Computed values

## tantalum trialuminide in P4/mmm, no. 123
DFT (PBEsol) results
bulk resistivity at room temperature: 13 micro-ohm cm
measured: TaAl3 (I4/mmm): resistivity 141.9 μΩ cm

## ordered W0.875Mo0.125 in Pm-3, no. 200
r2SCAN meta-GGA results
bulk resistivity at room temperature: 13 micro-ohm cm

## AlB2-type scandium diboride, shear strain of +0.75% between the [11-20] and [1-100] directions
DFT (PBEsol) results
bulk resistivity at room temperature: 8 micro-ohm cm
measured: unstrained ScB2 (P6/mmm): resistivity 55 μΩ cm (293 K, approximate, read from a figure)

## platinum
r2SCAN meta-GGA results
bulk resistivity at room temperature: 11 micro-ohm cm
measured: resistivity 10.6 μΩ cm (wire)

## Mo2AsP in P-6m2
r2SCAN meta-GGA results
bulk resistivity at room temperature: 13 micro-ohm cm

## Al3NiPt in P3m1, no. 156
r2SCAN meta-GGA results
bulk resistivity at room temperature: 6 micro-ohm cm

## breithauptite (nickel antimonide), +1.5% [0001] uniaxial strain
DFT (PBEsol) results
bulk resistivity at room temperature: 8 micro-ohm cm

## AlB2-type tantalum diboride
DFT (PBEsol) results
remark: doubtful
bulk resistivity at room temperature: 10 micro-ohm cm
measured: resistivity 14 μΩ cm (298 K, probably sintered sample)

## rock-salt zirconium carbide, shear strain of +3.38% between the [110] and [001] directions
DFT (PBEsol) results
bulk resistivity at room temperature: 16 micro-ohm cm
measured: unstrained ZrC (cubic, Fm-3m): resistivity 70 μΩ cm

## Mo3Ta2 in R-3m, no. 166
DFT (PBEsol) results
bulk resistivity at room temperature: 6 micro-ohm cm
measured: Mo0.6Ta0.4 (alloy, Im-3m): resistivity 21.2 μΩ cm (273 K, dc four-probe)

## fluorite-type lutetium dihydride
DFT (PBEsol) results
bulk resistivity at room temperature: 12 micro-ohm cm
measured: resistivity 9.3 μΩ cm (cubic fluorite, 295 K, four-probe resistivity)

## hcp Zn in P63/mmc
r2SCAN meta-GGA results
bulk resistivity at room temperature: 5 micro-ohm cm
measured: resistivity 5.92 μΩ cm (hcp, 293 K)

## hcp magnesium in P63/mmc, no. 194, -1.5% biaxial strain parallel to (0001)
DFT (PBEsol) results
bulk resistivity at room temperature: 4 micro-ohm cm
measured: unstrained Mg (P63/mmc): resistivity 4.5 μΩ cm (298 K, 99.8% Mg)

## NbTa2TiC4 in I-4m2, no. 119
DFT (PBEsol) results
bulk resistivity at room temperature: 17 micro-ohm cm

## beta-lithium aluminide in Fd-3m, no. 227, -3% [111] uniaxial strain
DFT (PBEsol) results
bulk resistivity at room temperature: 27 micro-ohm cm
measured: unstrained LiAl (Fd-3m): resistivity 21 μΩ cm (295 K)

## AlB2-type hafnium diboride in P6/mmm, no. 191
r2SCAN meta-GGA results
bulk resistivity at room temperature: 5 micro-ohm cm
measured: resistivity 10.6 μΩ cm (298 K)

## hcp titanium
DFT (PBEsol) results
bulk resistivity at room temperature: 51 micro-ohm cm
measured: resistivity 43 μΩ cm (295 K)

## niobium monoboride in Cmcm, no. 63, at the lattice parameters of WB
DFT (PBEsol) results
bulk resistivity at room temperature: 6 micro-ohm cm
measured: unstrained NbB (Cmcm): resistivity 64.5 μΩ cm (293 K, compiled value from a 1956 measurement)

## hcp cadmium in P63/mmc, no. 194
r2SCAN meta-GGA results
bulk resistivity at room temperature: 10 micro-ohm cm
measured: resistivity 7.7 μΩ cm (273 to 373 K)

## AlCuCoTa in P4mm, no. 99
DFT (PBEsol) results
bulk resistivity at room temperature: 25 micro-ohm cm

## AlNbTiC in P-6m2, no. 187
DFT (PBEsol) results
bulk resistivity at room temperature: 22 micro-ohm cm
measured: AlNbTiC (P63/mmc): resistivity 78 μΩ cm (300 K)

## NiMoWAl in F-43m, no. 216
DFT (PBEsol) results
bulk resistivity at room temperature: 28 micro-ohm cm

## AlTi2B in P63/mmc, no. 194
r2SCAN meta-GGA results
bulk resistivity at room temperature: 31 micro-ohm cm

## tantalum in Im-3m, no. 229
r2SCAN meta-GGA results
bulk resistivity at room temperature: 14 micro-ohm cm
measured: resistivity 13.1 μΩ cm (polycrystal, 293 K, handbook value)

## WZrC in P3m1, no. 156
DFT (PBEsol) results
remark: doubtful
bulk resistivity at room temperature: 144 micro-ohm cm

## TiHf2C3 in P-3m1, no. 164
r2SCAN meta-GGA results
bulk resistivity at room temperature: 14 micro-ohm cm

## MoSi2-type Ti2Pd in I4/mmm, +1.5% biaxial strain in the (001) plane, other dimensions held
DFT (PBEsol) results
bulk resistivity at room temperature: 16 micro-ohm cm

## CsCl-type AuMg
r2SCAN meta-GGA results
bulk resistivity at room temperature: 6 micro-ohm cm

## Au2Na in P6/mmm, no. 191
r2SCAN meta-GGA results
bulk resistivity at room temperature: 4 micro-ohm cm

## GaAlAu in F-43m, no. 216, periodic 1/1 multilayer
DFT (PBEsol) results
remark: doubtful
bulk resistivity at room temperature: 7 micro-ohm cm

## L12 Ni3Ge, under 8 GPa
r2SCAN meta-GGA results
remark: doubtful
bulk resistivity at room temperature: 34 micro-ohm cm

## rock-salt ZrN in Fm-3m, -2.25% biaxial strain in the (001) plane, other dimensions held
DFT (PBEsol) results
bulk resistivity at room temperature: 9 micro-ohm cm
measured: unstrained ZrN (cubic (A1), Fm-3m): resistivity 13.6 μΩ cm